We ran PET-OMAD-S+D3(BJ) (machine-learned potential) on InGa3Al2Sb6 (space group C222) and found that its bulk modulus K is 52 GPa.
We ran r2SCAN+D3(BJ)-ATM on YLuNb$_{2}$O$_{8}$ (space group Cm) (remark: doubtful) and found that its m$_{h}$* (harmonic average over directions) is 9.273 m_0.
When Zn$_{2}$Si (space group Fm$\bar{3}$m) is calculated with revTPSS, the atomic volume is 16.0 Å^3/atom.
When ordered Mg$_{0.2}$Hg$_{0.4}$Zn$_{0.4}$Se (space group I$\bar{4}$m2) is calculated with HISS, the theoretical E$_{g}$^dir is 1.487 eV.
We ran DFT-HSE06 on SrCu$_{2}$ (space group Fd$\bar{3}$m) (remark: doubtful: it includes the strain energy of another functional's geometry) and found that its enthalpy of formation is 0.11 eV per atom.
We ran DFT-r2SCAN on Mo2RhIr (space group Pmmm) and found that its Fermi-surface average of v$_{F}$ is 6.521 10⁵ m/s, its direction-averaged ω$_{p}$ is 7.178 eV and its orientation-averaged ρλ product is 7.717 10⁻¹⁶ Ω m².
When CsSrCO$_{3}$F (space group P$\bar{6}$m2) (+1.5% (11$\bar{2}$0) biaxial strain, out-of-plane dimension fixed) is calculated with SevenNet-0 (machine-learned potential), the energy difference ΔE with respect to the unstrained lattice is 2.420 meV per atom and the average of the two in-plane principal stresses (tension taken as positive) is 1.345 GPa.
We ran r2SCAN+rVV10 on SnZnTe2 (space group R3m) and found that its atomic volume is 32.8 Å^3/atom.
When InGa$_{2}$P$_{3}$ (space group P3m1) (biaxially strained by +0.8% in the (0001) plane) is calculated with DFT (LDA), the atomic volume is 21.8 Å^3/atom.
When rhombohedral potassium niobate (space group R3m) is calculated with RPA@r2SCAN, the enthalpy of formation is -2.70 eV per atom. When KNbO3 (orthorhombic perovskite, Amm2) is measured, the formation enthalpy is -1336 kJ/mol (powder, 298 K, oxide melt solution calorimetry with thermochemical cycle).
We ran DFT-PBEsol on NaBeAs (space group P-6m2) (remark: doubtful) and found that its electron effective mass m* is 0.38 m_0.
We ran HISS on VMnGa$_{2}$ (space group F$\bar{4}$3m) and found that its theoretical band gap is 0.00 eV.